Calculated properties

rVV10 gives WMoO6 (Pm) a unit-cell edge length a of 3.876 Å, a cell length b of 3.746 Å, a c lattice constant of 7.289 Å, a density of 6.063 g/cm³, an average nearest-neighbour interatomic distance of 1.791 Å and a conventional unit-cell parameter β of 103.4 degrees. DFT-PBE gives α-LiAlO2 (R-3m) (at 6 GPa) a unit-cell edge length a of 2.796 Å, a c lattice constant of 14.06 Å, a density of 3.450 g/cm³, an average nearest-neighbour interatomic distance of 1.955 Å, a shortest bond length from Al to its first coordination sphere of 1.913 Å and a distance from Al to its farthest first-shell neighbor of 1.913 Å. Measurements on LiAlO2 (R-3m) at ambient pressure find a = 2.799, c = 14.18 Å. Measurements on LiAlO2 (α, R-3m) at ambient pressure find a density of 3.401 g/cm³. DFT-PBEsol gives TaNb₃VN₅ (R3m, No. 160) (external pressure of 4 GPa) a unit-cell edge length a of 3.047 Å, a c lattice constant of 37.23 Å, a density of 9.661 g/cm³ and an average nearest-neighbour interatomic distance of 2.136 Å. DFT-PBE gives ordered Cs₀.₅Rb₀.₅Cl₄ (Pc, No. 7) ((100) biaxial strain, ε = +1.5%) (remark: doubtful) a unit-cell edge length a of 9.254 Å, a c lattice constant of 10.49 Å, a shortest bond length from Cs to its first coordination sphere of 3.499 Å and a distance from Cs to its farthest first-shell neighbor of 4.427 Å. DFT-PBEsol predicts that orthorhombic perovskite RbNbO₃ (-1.2% axial strain in the [001] direction) has a unit-cell edge length a of 3.997 Å, a cell length b of 5.790 Å, a c lattice constant of 5.751 Å, a density of 5.648 g/cm³, a distance from O to its farthest first-shell neighbor of 2.009 Å and a mean lateral strain ε_lat of 0.133 %. When RbNbO3 (orthorhombic perovskite, Amm2) is measured, a = 3.994, b = 5.822, c = 5.865 Å (single crystal, 293 K, single-crystal XRD, on the paper's own axes). DFT-PBE predicts that InGa₂BN₄ (P3m1, No. 156) has a unit-cell edge length a of 3.164 Å, a c lattice constant of 10.46 Å, a density of 5.882 g/cm³ and an average nearest-neighbour interatomic distance of 1.833 Å. r²SCAN+D3(BJ) gives Al₄TeSeS₂ (P3m1, No. 156) (external pressure of 1.5 GPa) a unit-cell edge length a of 3.708 Å, a c lattice constant of 15.87 Å, a density of 3.327 g/cm³, an average nearest-neighbour interatomic distance of 2.421 Å, a shortest bond length from Te to its first coordination sphere of 2.573 Å and a distance from Te to its farthest first-shell neighbor of 2.573 Å. DFT-PBEsol gives Mg₄OsN₄ (P4̄3m, No. 215) a unit-cell edge length a of 4.814 Å, a density of 5.112 g/cm³ and an average nearest-neighbour interatomic distance of 2.067 Å. r²SCAN+D3(BJ) predicts that WMoS₂Se₂ (Pm, No. 6) has a unit-cell edge length a of 5.598 Å, a cell length b of 3.234 Å, a c lattice constant of 12.72 Å, a density of 7.236 g/cm³, an average nearest-neighbour interatomic distance of 2.442 Å and a conventional unit-cell parameter β of 90.48 degrees. DFT-PBEsol predicts that Na₂SO₄-V has a unit-cell edge length a of 5.879 Å, a cell length b of 9.797 Å, a c lattice constant of 12.34 Å, a density of 2.655 g/cm³, an average nearest-neighbour interatomic distance of 1.735 Å and a shortest bond length from O to its first coordination sphere of 1.494 Å. In the lab, it shows a = 5.86 Å (oF56, on the paper's own axes) and a density of 2680 kg/m³ (orthorhombic, 298 K). DFT-PBEsol gives InNbO₂Te₂ (P2₁, No. 4) (+2% axial strain in the [001] direction) a unit-cell edge length a of 6.408 Å, a cell length b of 6.063 Å, a c lattice constant of 6.548 Å, a density of 6.579 g/cm³, an average nearest-neighbour interatomic distance of 2.269 Å and a shortest bond length from O to its first coordination sphere of 1.824 Å. DFT-PBE predicts that Ga₅Al₂P₂As₅ (R3m, No. 160) (+3% axial strain in the [11̄00] direction) has a unit-cell edge length a of 4.095 Å, a c lattice constant of 68.48 Å, a density of 4.285 g/cm³, an average nearest-neighbour interatomic distance of 2.448 Å, a shortest bond length from Al to its first coordination sphere of 2.439 Å and a distance from Al to its farthest first-shell neighbor of 2.495 Å. DFT-PBEsol predicts that Si₂GeO₆ (C222, No. 21) ((001) biaxial strain, ε = -0.8%) has a unit-cell edge length a of 5.102 Å, a cell length b of 8.975 Å, a c lattice constant of 5.726 Å, a density of 2.847 g/cm³, an average nearest-neighbour interatomic distance of 1.629 Å and a shortest bond length from Ge to its first coordination sphere of 1.729 Å. DFT-PBE gives Mg₄As₂O₉ (P3̄c1, No. 165) ((0001) biaxial strain, ε = -1.2%) a unit-cell edge length a of 5.007 Å, a c lattice constant of 13.79 Å, a density of 4.339 g/cm³, an average nearest-neighbour interatomic distance of 1.892 Å, a shortest bond length from Mg to its first coordination sphere of 2.015 Å and a distance from Mg to its farthest first-shell neighbor of 2.213 Å. PBE+D3(BJ) gives orthorhombic BaI2 (Pnma) a unit-cell edge length a of 8.821 Å, a cell length b of 5.277 Å, a c lattice constant of 10.65 Å, a density of 5.239 g/cm³, an average nearest-neighbour interatomic distance of 3.495 Å and a d_min(Ba–any atom) of 3.434 Å. Experimentally, BaI2 (Pnma) has a = 8.922, b = 5.304, c = 10.695 Å (quoted from Brackett et al., on the paper's own axes) and a density of 5.15 g/cm³ (orthorhombic, 298 K). DFT-r2SCAN predicts that ScInGa₂O₆ (R3, No. 146) ((0001) biaxial strain, ε = -1.5%) has a unit-cell edge length a of 5.147 Å, a c lattice constant of 13.99 Å, a density of 6.133 g/cm³, an average nearest-neighbour interatomic distance of 1.960 Å, a shortest bond length from In to its first coordination sphere of 2.097 Å and a distance from In to its farthest first-shell neighbor of 2.241 Å. DFT-PBEsol gives Ba₂PbSnO₆ (Fm3̄m, No. 225) (external pressure of 6 GPa) a unit-cell edge length a of 8.310 Å, a density of 8.061 g/cm³, an average nearest-neighbour interatomic distance of 2.223 Å and an average distance from the Pb site to its 6 nearest neighbors of 2.122 Å. PBE+D3(BJ) predicts that MoSeTe (P6̄m2, No. 187) has a unit-cell edge length a of 3.379 Å, a c lattice constant of 13.19 Å, a density of 7.708 g/cm³ and an average nearest-neighbour interatomic distance of 2.621 Å. DFT-PBEsol predicts that Ag₅AsBr₂ (R3̄m, No. 166) has a unit-cell edge length a of 4.348 Å, a c lattice constant of 32.58 Å, a density of 7.230 g/cm³, an average nearest-neighbour interatomic distance of 2.695 Å, a shortest bond length from Br to its first coordination sphere of 2.893 Å and a distance from Br to its farthest first-shell neighbor of 3.215 Å. DFT-r2SCAN predicts that CsCl-type CsAu (external pressure of 1 GPa) has a unit-cell edge length a of 4.195 Å, a density of 7.422 g/cm³, an average nearest-neighbour interatomic distance of 3.633 Å, a shortest bond length from Au to its first coordination sphere of 3.633 Å, a distance from Au to its farthest first-shell neighbor of 3.633 Å and a volume change of -5.928 %. In experiments on CsAu (CsCl type, Pm-3m) at ambient pressure, the density is 7.065 g/cm³. In experiments on CsAu (Pm-3m) at ambient pressure, a = 4.258 Å (single crystal, single-crystal structure refinement). DFT-PBEsol gives Si₅Ge₇ (Cm, No. 8) (external pressure of 2 GPa) a unit-cell edge length a of 14.53 Å, a cell length b of 3.898 Å, a c lattice constant of 9.326 Å, a density of 4.244 g/cm³, an average nearest-neighbour interatomic distance of 2.380 Å and a shortest bond length from Si to its first coordination sphere of 2.359 Å. DFT-PBEsol predicts that ordered FeAs₀.₅Sb₀.₅ (Amm2, No. 38) has a unit-cell edge length a of 4.975 Å, a cell length b of 11.34 Å, a c lattice constant of 6.377 Å, a density of 8.539 g/cm³, an average nearest-neighbour interatomic distance of 2.417 Å and a shortest bond length from As to its first coordination sphere of 2.346 Å. DFT-PBE predicts that Pb₂HfTiO₆ (P4mm, No. 99) (initially P4mm) has a unit-cell edge length a of 5.685 Å, a c lattice constant of 4.298 Å, a density of 8.807 g/cm³, an average nearest-neighbour interatomic distance of 2.058 Å and a d_min(Pb–any atom) of 2.554 Å. DFT-PBEsol gives AlB2-type HfB₂ (P6/mmm, No. 191) (-1.5% axial strain in the [0001] direction) a unit-cell edge length a of 3.136 Å, a c lattice constant of 3.397 Å, a density of 11.49 g/cm³, an average nearest-neighbour interatomic distance of 2.034 Å, a shortest bond length from B to its first coordination sphere of 1.810 Å and a distance from B to its farthest first-shell neighbor of 1.810 Å. As measured, unstrained HfB2 (C32, P6/mmm) has a = 3.142, c = 3.475 Å (B-rich). As measured, unstrained HfB2 (P6/mmm) has a density of 11.21 g/cm³. DFT-r2SCAN gives La₂AgZnSb₄ (P4̄m2, No. 115) ((001) biaxial strain, ε = -3%) a unit-cell edge length a of 4.305 Å, a c lattice constant of 11.19 Å, a density of 7.514 g/cm³, an average nearest-neighbour interatomic distance of 2.991 Å, a shortest bond length from La to its first coordination sphere of 3.282 Å and a distance from La to its farthest first-shell neighbor of 3.732 Å. DFT-PBE predicts that Mn₄IrCo₆Si₆ (Im3̄m, No. 229) has a unit-cell edge length a of 7.457 Å. DFT-PBEsol gives NiCu₉ (P6̄m2, No. 187) a unit-cell edge length a of 2.504 Å, a c lattice constant of 20.70 Å, a density of 9.318 g/cm³, an average nearest-neighbour interatomic distance of 2.499 Å, a shortest bond length from Ni to its first coordination sphere of 2.489 Å and a distance from Ni to its farthest first-shell neighbor of 2.504 Å. DFT-PBE gives an isolated sheet of VNbS₄ (uniaxial strain ε_xx = -1%, x ∥ shortest lattice vector) a unit-cell edge length a of 3.249 Å, a cell length b of 5.684 Å, an average nearest-neighbour interatomic distance of 2.409 Å, a separation of the outermost nuclei along the surface normal of 3.110 Å, a shortest bond length from S to its first coordination sphere of 2.397 Å and a distance from S to its farthest first-shell neighbor of 2.463 Å. DFT-PBEsol predicts that Be₂Zn₂STe₃ (Cm, No. 8) ((001) biaxial strain, ε = +2%) has a unit-cell edge length a of 13.37 Å, a cell length b of 4.093 Å, a c lattice constant of 6.886 Å, a density of 5.053 g/cm³, an average nearest-neighbour interatomic distance of 2.349 Å and a shortest bond length from Be to its first coordination sphere of 2.131 Å. DFT-PBEsol gives WMo2 (Fmmm) a unit-cell edge length a of 3.141 Å, a cell length b of 4.444 Å, a c lattice constant of 13.31 Å, a density of 13.43 g/cm³ and an average nearest-neighbour interatomic distance of 2.715 Å. DFT-PBEsol predicts that In2GaAlP4 (Cm) has a unit-cell edge length a of 13.26 Å, a cell length b of 3.997 Å, a c lattice constant of 6.947 Å, a density of 4.122 g/cm³, an average nearest-neighbour interatomic distance of 2.405 Å and a conventional unit-cell parameter β of 99.91 degrees. DFT-PBE gives ordered Hf₀.₅Zr₀.₅O₂ (Pc, No. 7) (+1% axial strain in the [001] direction) a unit-cell edge length a of 5.098 Å, a cell length b of 5.061 Å, a c lattice constant of 5.348 Å, a density of 8.032 g/cm³, an average nearest-neighbour interatomic distance of 2.069 Å and a shortest bond length from Hf to its first coordination sphere of 2.042 Å.